First-principles data

r²SCAN run on CaY₂O₃Te (space group P4₂/mnm) finished: volume = 19.1 Å^3/atom
r²SCAN run on Pt₂Tl (space group P6₃/mmc) finished: volume = 17.7 Å^3/atom
r²SCAN run on Li3BaCd2P3 (space group R3m) finished: volume = 20.6 Å^3/atom
r²SCAN run on ScWC₂ (space group P6₃/m) finished: volume = 11.1 Å^3/atom
r²SCAN run on anti-Ruddlesden–Popper Ca4As2O (space group I4/mmm) finished: volume = 22.6 Å^3/atom
r²SCAN run on YCoSn (space group Pnma) finished: volume = 21.1 Å^3/atom
r²SCAN run on Na₂MgSiS₄ (space group I4̄2m) finished: volume = 20.2 Å^3/atom
r2SCAN+rVV10 run on Cu₂C₆N₅H₄Br (space group Cc) finished: volume = 11.2 Å^3/atom; vs expt.: volume 11.77 Å³/atom (293 K, diffraction)
r²SCAN run on YPd (space group Pm-3m) finished: volume = 21.4 Å^3/atom
PBE+D3 run on ordered SbBr₁.₅Cl₁.₅ (space group R3) finished: volume = 32.6 Å^3/atom
r²SCAN run on MgAu₂O₄ (space group P2/m) finished: volume = 15.6 Å^3/atom
HSE06 run on NaCa3Ag2Sb3 (space group Amm2) finished: volume = 26.1 Å^3/atom
r²SCAN run on BaBeGeO₄ (space group I4̄) finished: volume = 14.6 Å^3/atom
r²SCAN run on ZrTa₂Tc₃ (space group P4/mmm) finished: volume = 16.4 Å^3/atom
r²SCAN run on ScHfN₂ (space group R3̄m) finished: volume = 11.5 Å^3/atom
r²SCAN run on Nb3AuB4 (space group Pmmm) finished: volume = 11.4 Å^3/atom
r2SCAN+rVV10 run on BaPdS₂ (space group Cmcm) finished: volume = 25.3 Å^3/atom
r²SCAN run on LaSBr (space group P6̄2m) finished: volume = 26.1 Å^3/atom
r2SCAN+rVV10 run on Cd(NH₃)₂Br₂ (space group Cmm2) finished: volume = 13.3 Å^3/atom
r2SCAN+D4 run on GaCl (space group Cmcm) finished: volume = 23.9 Å^3/atom
r²SCAN run on Pb2ZnWO6 (space group R3) finished: volume = 13.0 Å^3/atom
r²SCAN run on Li2Cd2Zn (space group R-3m) finished: volume = 17.1 Å^3/atom
r2SCAN+rVV10 run on ZnSb2 (space group P212121) finished: volume = 26.6 Å^3/atom
r2SCAN+rVV10 run on PdSiSe (space group Pca2₁) finished: volume = 17.7 Å^3/atom